Computed values

Calculations on tetragonal SnZrBa2O6 (No. 123) (+2% uniaxial strain along [110], other dimensions held) with GGA-PBEsol yield a mean distance to the nearest neighbour of 2.252 Å, a shortest distance from Zr to its first shell of neighbours of 2.079 Å and a longest distance from Zr to its first shell of neighbours of 2.115 Å. Calculations on tetragonal VTi2Hf2N5 (No. 107) with GGA-PBEsol yield a formation energy of -1.8 eV per atom. With GGA-PBE, we obtain for cubic NbAs (niobium monoarsenide) (No. 225) a density of states within about 0.2 eV of the Fermi level of 0.915 states/eV per atom and a mean Fermi velocity of 5.306 10⁵ m/s. With GGA-PBEsol, we obtain for orthorhombic Zn7S6Se (No. 44) a volume of 20 Å³ per atom. Calculations on Ge7Si (Pmm2) (+1.5% biaxial strain in the (100) plane) with GGA-PBEsol yield a longest distance from Si to its first shell of neighbours of 2.438 Å and a strain normal to the (100) plane of -0.638 %. Calculations on trigonal MnLu2GeTe5 (No. 156) (on the lattice of Sc2MnGeTe5) with GGA-PBEsol (remark: doubtful: so small a gap may close between the k-points) yield a calculated band gap of 0.1 eV. With r²SCAN, we obtain for trigonal GeC5 (No. 156) (on the lattice of SiC5) a mean distance to the nearest neighbour of 1.566 Å and a mean distance from the Ge site to its 4 nearest neighbours of 1.823 Å. With GGA-PBE, we obtain for hexagonal Au4AgSb (No. 187) a formation energy of 0.0 eV per atom. With rigid-ion Morse (force field), we obtain for BaCaTi2O6 (P4/mmm) (+5.4% shear strain between [110] and [001]) an energy relative to the unstrained cell of 13.17 meV/atom and a shear stress of 6.460 GPa. With GGA-PBE, we obtain for tetragonal Zn2SSe (No. 115) (+2% biaxial strain in the (001) plane) an energy relative to the unstrained cell of 3.980 meV/atom and a mean in-plane stress, positive in tension of 1.528 GPa. With WC, we obtain for zinc-blende indium monobismuthide a bulk modulus of 36 GPa. With LDA, we obtain for WMoN2 (P-3m1) (+3% biaxial strain in the (0001) plane) a density of states within about 0.2 eV of the Fermi level of 0.460 states/eV per atom and a mean Fermi velocity of 6.837 10⁵ m/s. With vdW-DF-C09, we obtain for a 2D sheet of VOCl (vanadium(III) oxide chloride) (+2% biaxial strain in its plane) a density of states within about 0.2 eV of the Fermi level of 0.785 states/eV per atom, a spin polarisation near the Fermi level of 99.97 %, a largest spin moment on one atom of 1.901 μB, an energy relative to the unstrained cell of 7.559 meV/atom and a mean in-plane stress, positive in tension of 2.995 N/m. With GFN1-xTB (tight binding), we obtain for Pb4SSe3 (I4/mmm) (remark: doubtful: the cells may differ in a second way, such as a distortion that only some of them made, so their differences needn't come from the stated change) a volume of 25 Å³ per atom. Calculations on a 2D sheet of AuHO2 (+1.5% uniaxial strain along a shortest lattice vector) with GGA-PBE yield a lattice constant b of 4.564 Å, a height between the outermost atoms of 1.109 Å, a shortest distance from H to its first shell of neighbours of 1.070 Å, a longest distance from H to its first shell of neighbours of 1.070 Å and a transverse strain in the plane of -0.512 %. With GGA-PBE, we obtain for orthorhombic Au2Ag2SSe (No. 38) a formation energy of 0.0 eV per atom. In the lab, unstrained LiAlO2 (P41212) shows a volume of 10.52 Å³/atom (diffraction). Calculations on α-LiAlO2 (R-3m) (-0.5% uniaxial strain along [0001]) with r²SCAN yield a volume of 8 Å³ per atom. Calculations on rhombohedral AlGa2N3 (No. 146) with GGA-PBEsol yield a volume of 11 Å³ per atom. Calculations on cubic VTaK2O6 (No. 225) with r²SCAN yield a calculated band gap of 1.0 eV. Calculations on trigonal ZrHf2S5Se (No. 156) (+1.5% biaxial strain in the (0001) plane, other dimensions held) with MACE-MPA-0+D3(BJ) (machine-learned potential) yield an energy relative to the unstrained cell of 5.206 meV/atom and a mean in-plane stress, positive in tension of 2.402 GPa. Calculations on tetragonal SnCaCl4 (No. 129) (at 2 GPa) with LDA yield a calculated smallest direct gap of 2.913 eV. With PBE+U, we obtain for RbNa2V3O9 (P-1) a magnetic moment of 0.0 μB per atom. As measured, unstrained Fe2O3 (C2/c) has a volume of 10.07 Å³/atom (293 K, diffraction). With rigid-ion Morse (force field), we obtain for rhombohedral Fe2O3 (iron sesquioxide) (No. 167) (+0.5% biaxial strain in the (10-10) plane) a volume of 10 Å³ per atom. With GGA-PBE, we obtain for β-Pd3Mg a density of states within about 0.2 eV of the Fermi level of 0.952 states/eV per atom, a mean Fermi velocity of 3.170 10⁵ m/s, a Drude plasma energy (mean over directions) of 5.796 eV and a resistivity times mean free path, ρλ (mean over directions) of 8.299 10⁻¹⁶ Ω m². Calculations on monoclinic HfZrO4 (hafnium zirconate) (No. 14) with HSE06@PBE yield a calculated smallest direct gap of 5.706 eV. Calculations on monoclinic Ni2PdPt (No. 12) (-2% uniaxial strain along [100]) with BLYP yield a volume of 14 Å³ per atom. Calculations on CdI2-type hafnium(IV) selenide with PBE+D3(BJ) yield a volume of 24 Å³ per atom. Calculations on orthorhombic AlInAsN (No. 25) (+1.5% biaxial strain in the (001) plane) with PBE+D3 (remark: doubtful: the k-mesh, or the interpolation on it, may be too coarse) yield a density of states within about 0.2 eV of the Fermi level of 0.269 states/eV per atom. Calculations on TiV2NbO8 (Pm) with GGA-PBEsol yield a magnetic moment of 0.2 μB per atom. Calculations on B2 RuAl (Pm-3m) (+1.6% uniaxial strain along [001], other dimensions held) with GGA-PBE (remark: without LO-TO splitting) yield a highest zone-center phonon of 301 cm⁻¹. With GGA-PBEsol, we obtain for Ba2CrVS6 (P-3m1) (on the lattice of Ba2TiVS6) a magnetic moment of 0.3 μB per atom. Calculations on orthorhombic Al2Ni3Pt3 (No. 47) with LDA yield a magnetic moment of 0.1 μB per atom.